First-principles data

When the (010) surface of monoclinic LaTaO4 in P2/c (17.0 Å thin film) is calculated with r²SCAN, the electron affinity is 2.6 eV.
We ran PBE+D3(BJ) on a sheet of monoclinic In4Te2SeS in Pm (1 monolayer) and found that its electron affinity is 4.2 eV.
When a sheet of monoclinic Bi3SbTe6 in Cm (2-layer stack) is calculated with LDA, the electron affinity is 4.4 eV.
We ran PBE+D3 on the (101) surface of tetragonal LiCuS in P4_2/mmc (9.5 Å thin film) and found that its electron affinity is 2.3 eV.
We ran r2SCAN+D4 on the (11-20) surface of Na3I2Br in P-6m2 (8.6 Å film) and found that its electron affinity is 2.1 eV.
We ran BLYP+D3(BJ) on a sheet of CdI2 and found that its electron affinity is 3.6 eV.
We ran PBE+D3(BJ) on the (11-20) surface of K2Be2AsP in P-6m2 (7.6 Å film) and found that its electron affinity is 2.2 eV.
When the (110) surface of double perovskite Ba2YTaO6 in Fm-3m (11.9 Å thin film) is calculated with GGA-PBEsol, the electron affinity is 2.7 eV.
We ran GGA-PBE on the (11-20) surface of InGa3Sb4 in R3m (11.2 Å film) and found that its electron affinity is 4.1 eV.
We ran PBEsol+D3(BJ) on the (11-20) surface of rhombohedral K4ZnAs2 in R-3m (11.4 Å thin film) and found that its electron affinity is 1.7 eV.
We ran PBEsol+D3(BJ) on the (11-20) surface of trigonal CaCd2P2 in P-3m1 (8.6 Å thin film) and found that its electron affinity is 3.7 eV.
When a sheet of trigonal PbBr2 in P-3m1 (1 monolayer) is calculated with PBE0@PBE, the electron affinity is 3.6 eV.
We ran GGA-PBE on the (100) surface of tetragonal Sr4Bi2O in I4/mmm (5.1 Å thin film) and found that its electron affinity is 2.5 eV.
When the (010) surface of α-SnS in Pnma (6.0 Å thin film) is calculated with revPBE, the electron affinity is 4.1 eV. Experiment gives SnS (Pnma) an electron affinity of 3.65 eV (single crystal, 300 K, XPS and IPES).
When a sheet of alpha-SnSe in Pnma (2-layer stack) is calculated with HSE06@PBE, the electron affinity is 3.4 eV. Experiment gives SnSe (orthorhombic (GeS-type, Pnma)) an electron affinity of 4.03 eV ((100) face, photoemission plus optical absorption).
We ran LAK on the (100) surface of tetragonal NaMgAs in P4/nmm (10.9 Å thin film) and found that its electron affinity is 3.1 eV.